Simulation summary

With r²SCAN, we obtain for Y4InTe3 (space group Cmmm) a K_0 of 57 GPa.
Calculations on a neutral Fe vacancy in Fe3GaSi2 (space group P6/mmm) with r²SCAN yield a vacancy-induced change in total magnetic moment of 2.28 μB.
Calculations on Sr3NiZn2 (space group Pnma) with r2SCAN+rVV10 yield a modulus of elasticity in shear of 13 GPa and a Young's modulus E of 34 GPa.
With r²SCAN, we obtain for the B self-interstitial (B_{i}) in cubic cobalt gallium boride (Co10GaB3) (space group Fm-3m, No. 225) a binding energy of an extra boron atom to the host lattice of -0.08 eV, a relaxation volume of one B interstitial of 1.5 Å^3 and a B-induced change in net cell magnetic moment (one atom added) of -2.53 μB.
Calculations on the (130) facet of orthorhombic niobium aluminum carbide (Nb3AlC) (space group Cmcm, No. 63) with r²SCAN yield a F adsorption energy (r2SCAN) of -2.175 eV.
Calculations on tetragonal Y2NiIn8 intermetallic (space group P4/mmm, No. 123) with r²SCAN yield a modulus of elasticity in shear of 30 GPa and a Young's modulus E of 79 GPa.
In the lab, SrY2O4 (Pnma) shows a volume of 14.58 Å³/atom (diffraction). With r²SCAN, we obtain for SrY2O4 (space group Pnma) a volume of 14.6 Å³ per atom.
With GGA-PBEsol, we obtain for the (010) facet of orthorhombic platinum digermanide (PtGe2) (space group Pnnm, No. 58) a surface energy per unit area of 1.28 J m⁻².